{"formula": "triclinic C12H12Br2Cl2AuN2", "sg": "#2", "xc": "HSE06+D3(BJ)", "remark": "doubtful: the cells may be in different spin or electronic states, so their differences needn't come from the stated change", "calculated band gap [eV]": 0.00}
{"formula": "Mg2ZnHgSe4", "sg": "Cm", "xc": "vdW-DF", "calculated band gap [eV]": 1.31}
{"formula": "CsRbLi2Te2", "sg": "P4mm", "xc": "ωB97X", "calculated band gap [eV]": 6.97}
{"formula": "monoclinic GeIr4Si3Zr4", "sg": "#6", "case": "-4.5% [100] uniaxial strain, lateral dimensions fixed", "xc": "HISS", "calculated band gap [eV]": 0.00}
{"formula": "monoclinic As4Ca3Hg2", "sg": "#12", "xc": "SOGGA", "calculated band gap [eV]": 0.00}
{"formula": "orthorhombic Sb2SeTe2", "sg": "#71", "xc": "HSE", "calculated band gap [eV]": 0.00, "observed": "Sb2SeTe2 (alloy, R-3m): band gap 0.42 eV (98 K, FTIR)"}
{"formula": "trigonal Ir2O6Sr", "sg": "#162", "case": "+0.75% axial strain in the [0001] direction", "xc": "HSE", "calculated band gap [eV]": 0.00}
{"formula": "tetragonal Se4Zr5", "sg": "#87", "xc": "HSE", "calculated band gap [eV]": 0.00}
{"formula": "rhombohedral LuNdO2", "sg": "#166", "case": "same cell size and shape as GdNdO2", "xc": "HSE", "calculated band gap [eV]": 0.00}
{"formula": "monoclinic O8Se3Te", "sg": "#6", "xc": "HSE06+D3(BJ)", "calculated band gap [eV]": 4.79}
{"formula": "Cd4SSeTe2", "sg": "Pmm2", "xc": "HSE06@PBE", "calculated band gap [eV]": 1.24}
{"formula": "triclinic CuInSe3SnTe", "sg": "#1", "case": "-1.2% axial strain in the [010] direction", "xc": "DFT-LDA", "calculated band gap [eV]": 0.26}
{"formula": "monoclinic Be2Cd5S8Zn", "sg": "#5", "case": "same cell size and shape as Be2Mg5ZnS8", "xc": "HSE", "calculated band gap [eV]": 3.10}
{"formula": "hexagonal GeSiY", "sg": "#191", "xc": "HSE", "calculated band gap [eV]": 0.00}
{"formula": "tetragonal Mn4Nb5Ru", "sg": "#123", "case": "(001) biaxial strain, ε∥ = +3%, ε⊥ = 0", "xc": "r²SCAN", "calculated band gap [eV]": 0.00}
{"formula": "trigonal Ba2NiPtSe6", "sg": "#164", "xc": "WC", "calculated band gap [eV]": 0.00}